DFT results

La2SnSe [P4/mmm] | MACE-MPA-0 (machine-learned potential) | shear modulus (Hill average) 29.87 GPa | Young's modulus (Hill average) 75.82 GPa | elastic constant C11 85.23 GPa | elastic constant C12 55.99 GPa | elastic constant C13 18.99 GPa | elastic constant C33 134.7 GPa
Sr2AuAs [R3m] | mTASK | electron effective mass 0.51 m_e
Sc2O2Se [No. 164] | PBEsol | lowest optical phonon at the zone centre (negative if imaginary) 149.8 cm⁻¹ | mean electronic relative permittivity 7.319 | mean lattice thermal conductivity at 300 K 12.52 W/(m K) | lattice thermal conductivity across the c axis at 300 K 13.38 W/(m K) | lattice thermal conductivity along the c axis at 300 K 10.79 W/(m K) | mean lattice thermal conductivity at 300 K with a single isotope of each element 12.95 W/(m K)
PdP2S6 [No. 53] | PBEsol | volume 21.9 Å³/atom
Ta2WTi2 [I4mm] | PBEsol | formation energy 0.06 eV/atom
Ga2In4N3As3 [No. 156] | HSE06 | density of states within about 0.4 eV of the Fermi level 0.076 states/eV per atom
GaInAlBAs4 [No. 6], at 1.5 GPa | r2SCAN+D3(BJ)-ATM | volume 21.0 Å³/atom
AlGaZr6 [No. 187] | vdW-DF-cx | volume 20.3 Å³/atom
BaMg2S3 [P-3m1] | PET-OMat-S (machine-learned potential) | elastic constant C44 37.01 GPa | Poisson's ratio (Hill average) 0.262 | longitudinal speed of sound in a polycrystal 5.393 km/s | transverse speed of sound in a polycrystal 3.061 km/s | elastic Debye temperature 359.0 K
Ti4CN3 [No. 65] | PBEsol (remark: without LO-TO splitting) | highest zone-center phonon 694 cm-1
InMn [No. 221] | HSE06 (remark: not the ground state) | magnetic moment 2.18 μB/atom
Ni2Zn2Ge [P-3m1] | SevenNet-0 (machine-learned potential) | lowest optical phonon at the zone centre (negative if imaginary) 95.69 cm⁻¹
GaSc3N4 [No. 65], -0.5% biaxial strain in the (010) plane | PET-OMAD-S (machine-learned potential) (remark: without LO-TO splitting) | highest zone-center phonon 679 cm-1
MgTeSe4 [P2/c] | r2SCAN | density of states within about 0.4 eV of the Fermi level 0.413 states/eV per atom
Al4TaHf [No. 216], on the lattice of HfZrAl4 | MS-B86bl | theoretical band gap 0.00 eV
LiKGeF6 [No. 149] | PET-MAD-S 1.6 (machine-learned potential) (remark: without LO-TO splitting) | highest zone-center phonon 606 cm-1
Al2CuAg [No. 119], on the lattice of AgCuZn2 | r2SCAN | resistivity from phonons at 300 K (in the basal plane) 8.293 μΩ cm | resistivity from phonons at 300 K (along c) 10.64 μΩ cm | electron-phonon coupling constant λ 0.433 | electrons' mean free path at 300 K 10.94 nm
Sn2Cd2NAs3 [No. 5] | LDA (remark: doubtful: it includes the strain energy of another functional's geometry) | formation energy 0.00 eV/atom
AlBNP [Pmc21] | WC | theoretical smallest direct gap 1.091 eV
BaSiP2O8 [C2/m], at 6 GPa | r2SCAN | theoretical smallest direct gap 6.596 eV
Ga2KF7 [No. 65], on the lattice of KSc2F7 | r2SCAN | mean distance to the nearest neighbour 2.116 Å | mean distance from the Ga site to its 7 nearest neighbours 2.056 Å
TiCrCN [No. 160], at 7.5 GPa | r2SCAN+rVV10 | magnetic moment 0.61 μB/atom
PdMoNb [No. 129] | PBEsol | volume 15.8 Å³/atom
Pb2Pd [No. 140] | r2SCAN | density 12.20 g/cm³ | mean distance to the nearest neighbour 2.972 Å | lattice constant a 6.936 Å | lattice constant c 5.896 Å | mean distance from the Pb site to its 15 nearest neighbours 3.434 Å [lab value: a = 6.865, c = 5.844 Å (diffraction)]